First-principles data

At the PBE level, the (11-20) surface of CSi3 [P3m1] (3.4 Å film) shows a calculated energy gap of 0.16 eV.

According to PBE+D3(BJ), wurtzite CdTe [P63mc] has a calculated energy gap of 0.79 eV. In experiments on CdTe (wurtzite, P63mc), the band gap is 1.53 eV (nanostructure, micro-photoluminescence).

According to vdW-DF-C09, the (010) surface plane of In₂GaAs₃ [Cc, monoclinic] (6.3-Å-thick slab) has a calculated energy gap of 0.33 eV.

At the GW (G₀W₀@PBE) level, Li₂AlGaTe₄ [I4̄, tetragonal] shows a calculated energy gap of 2.68 eV.